crystal & space group & system & functional & remark & result & expt. \\
\hline
SrFeO2 & P4/mmm & spins alternating (110) planes & WC & - & V/N 13 Å³ per atom & SrFeO2 (P4/mmm): volume 13.84 Å³/atom (diffraction) \\
L12 Pt$_{3}$Ga & - & +1.5% uniaxial strain along [111], other dimensions held & PBEsol & - & mean distance to the closest neighbouring atom 2.750 Å; shortest Ga–X distance (X in the first shell) 2.750 Å; maximum distance from Ga to its first-shell neighbors 2.778 Å & - \\
orthorhombic Mo1 W1 & Cmme, #67 & - & LDA & - & formation energy 0.0 eV per atom & - \\
HfPt3Te8 & C2/m & - & LDA & doubtful: it includes the strain energy of another functional's geometry & formation energy -0.4 eV per atom & - \\